When a sheet of MnBi2Te4 is calculated with hybrid DFT (HSE06), the largest spin moment on one atom is 4.430 μB. We ran DFT-PBE on Zr6Pd6NiSi16 (space group Fm-3m, no. 225) and found that its largest spin moment on one atom is 0.000 μB. When MgMnSe2 (space group P-4m2, no. 115) is calculated with DFT-PBE, the largest spin moment on one atom is 4.075 μB. When MnFePtPd (space group Pmmm, no. 47) is calculated with DFT-PBE, the largest spin moment on one atom is 3.349 μB. We ran hybrid DFT (HSE06) on TiBiFe2O6 (space group R3, no. 146) and found that its largest spin moment on one atom is 3.996 μB. In the lab, CuMnO2 (C2/m) shows an ordered moment of 3.03 μB (for Mn, roughly, at 4 K, by neutron diffraction, on a powder). When monoclinic CuMnO2 (sheared by +3.6% between the [001] and [010] axes) is calculated with hybrid DFT (HSE06) (remark: not the ground state), the largest spin moment on one atom is 3.349 μB. When FeSe (space group Cmme) (+2.4% biaxial strain in the (001) plane) is calculated with hybrid DFT (HSE06), the largest spin moment on one atom is 3.112 μB. We ran DFT (r2SCAN) on CdMnTe2 (space group Cmmm) and found that its largest spin moment on one atom is 4.373 μB. We ran DFT-PBE on La3FeAl2O9 (space group P4/mmm, no. 123) (at 4 GPa) (remark: doubtful: the k-mesh, or the interpolation on it, may be too coarse) and found that its largest spin moment on one atom is 2.205 μB. When KEuPd5Cu5 (space group Cmm2, no. 35) is calculated with revPBE+U, the largest spin moment on one atom is 6.898 μB. We ran DFT (r2SCAN) on Mn2SnS4 (space group Cmmm, no. 65) (+2.4% (001) biaxial strain, out-of-plane dimension fixed) and found that its largest spin moment on one atom is 4.341 μB. We ran DFT (r2SCAN) on K2MnNiF7 (space group Imma) and found that its largest spin moment on one atom is 3.730 μB. When MnRu3Sn6 (space group P-4c2, no. 116) is calculated with DFT-PBE, the largest spin moment on one atom is 2.330 μB. When ilmenite-type MnSnO3 (space group R-3) (+1.5% biaxial strain in the (0001) plane) is calculated with LDA+U, the largest spin moment on one atom is 4.612 μB. When colquiriite-type LiSrCrF6 is calculated with DFT (r2SCAN), the largest spin moment on one atom is 2.870 μB. We ran DFT-PBE on MnPbBi (space group Fddd, no. 70) and found that its largest spin moment on one atom is 3.430 μB.